ZrSiS (space group P4/nmm) by HSEsol -> bulk modulus 150 GPa; vs measured: bulk modulus 141 GPa (tetragonal PbFCl-type, high-pressure synchrotron XRD)
Li$_{2}$SO$_{4}$·H$_{2}$O (space group P2$_{1}$) by r²SCAN0 -> lattice constant a 5.427 Å, lattice constant b 4.799 Å, lattice constant c 8.095 Å, cell angle β 107.22 degrees; vs measured: a = 5.448, b = 4.834, c = 8.141 Å (single crystal, 90 K, single-crystal X-ray diffraction, on the paper's own axes)
orthorhombic CaCl$_{2}$ (space group Pnnm) by rev-vdW-DF2 -> lattice constant a 6.173 Å, lattice constant b 6.471 Å, lattice constant c 4.127 Å; vs measured: a = 6.24, c = 4.2 Å (on the paper's own axes)
K$_{2}$AgIn$_{3}$Se$_{6}$ (space group C2/c) by MS2 -> energy of formation -0.8 eV/atom
CsCl-type CsI by revPBE+D3 -> highest phonon at Γ with LO-TO splitting 84.9 cm⁻¹, LO phonon at Γ 84.9 cm⁻¹; vs measured: zone-centre LO phonon 85 cm⁻¹ (CsCl type, infrared reflectivity oscillator fit)
NdScO$_{3}$ (space group Pnma) by LAK -> energy of formation -3.8 eV/atom
cubic BaTiO$_{3}$ (space group Pm-3m) by rev-vdW-DF2 -> isotropic shear modulus 114 GPa, isotropic Young's modulus 280 GPa, isotropic Poisson's ratio 0.229, elastic constant C11 305 GPa, elastic constant C12 106 GPa, elastic constant C13 106 GPa; vs measured: Young's modulus 120 GPa (cubic, ceramic, above Tc), C11 214 GPa (cubic), C12 140 GPa (cubic); BaTiO3 (P4mm): shear modulus 37 GPa (298 K); BaTiO3 (tetragonal, P4mm): Poisson's ratio 0.332 (293 K, polycrystal average from single-crystal data)
β-NiS by PET-OMat (a learned potential that was trained on PBE), at its own relaxed structure and not DFT's -> energy of formation -0.3 eV/atom; vs measured: formation enthalpy -82 kJ/mol (millerite, 298.15 K)